formula; symmetry; case; experimental value; functional; remark; calculated smallest direct gap [eV]
RbO3Cl; #160; -; -; GW (G0W0@PBE); -; 8.778
ordered Ga0.75Al0.25As; #156; +0.75% strain applied along the [0001] axis; Ga0.75Al0.25As (alloy, F-43m): band gap = 1.81 eV (film, 300 K, direct, reflectivity); HSEsol; -; 1.343
ordered W0.5Mo0.5Se2; #187; 4.5 GPa; W0.5Mo0.5Se2 (alloy, P63/mmc) at ambient pressure: smallest direct gap = 1.6 eV (80 K, reflectance); GW (G0W0@PBE); -; 1.916
LaSi2NbO8; #119; -; -; DFT-PBE; -; 2.358
ZnSiN2; #160; under uniaxial strain of -2.25% in the [11-20] direction, other dimensions fixed; -; GLLB-SC; -; 1.901
FeSi-type RuSi; -; -1.5% (001) biaxial strain; unstrained RuSi (P213): band gap = 0.26 eV (electrical transport); DFT-HSE06; doubtful: the step to a band edge, which was taken from another method's bands, may not hold here; 0.832
AlGa5N6; #38; 1 GPa; -; vdW-DF-cx; -; 1.402
GaN; -; -; band gap = 3.36 eV (300 K, direct); HSE06@PBE; -; 3.208
rock-salt CaS; -; (001) biaxial strain, ε∥ = +1.5%, ε⊥ = 0; unstrained CaS (NaCl type, Fm-3m): smallest direct gap = 5.34 eV (single crystal, 2 K, direct gap at X point); GW (G0W0@LDA); -; 5.140
ZrPtGe; #216; -; -; HSEsol; -; 2.464
ordered GeS0.5Se0.5; #31; +0.8% (010) biaxial strain; unstrained GeS0.5Se0.5 (alloy, Pnma): smallest direct gap = 1.38 eV (polarised absorption and photoreflectance); DFT-PBE; -; 1.137
CsSrBr3; Cm; on the lattice of CsSrI3; -; HSE06@PBE; doubtful: the cells may differ in a second way, such as a distortion that only some of them made, so their differences needn't come from the stated change; 5.168
fergusonite YNbO4; #15; -; band gap = 4.4 eV (transmittance); LAK; -; 4.334
SnSi5C6; #156; -; -; DFT-PBEsol; -; 2.293
cubic BaCl2; -; -; -; PBE0@PBE; -; 7.632
BiIn2GaO6; R3; -; -; DFT-PBEsol; -; 2.378
Sn3Si5; P-43m; -; -; GW (G0W0@PBEsol); -; 0.901
SnBiSbTe4; -; freestanding sheet; -; HSE06@PBE; -; 1.032
Ag2ZnSnS4; I-42m; +1.5% biaxial strain in the (110) plane; -; HSE06@PBE; -; 1.162
ordered Ge1.5Sn1.5N4; #166; -; -; HSE06@PBE; -; 1.598
InAlN2; R3m; at 8 GPa; Al0.5In0.5N (alloy, wurtzite, P63mc): optical gap = 2.56 eV (film, sputtered on sapphire, degenerate n-type 10^20-10^21 cm-3, Burstein-Moss shifted); DFT-PBEsol; -; 0.917
SnGe2N4; #74; -; -; DFT-PBE; -; 0.503
Cs4TiSnCl12; P4/mmm; -; -; HSEsol; -; 3.677
Sn3Ge2SiN8; #6; -; -; DFT (LDA); -; 1.028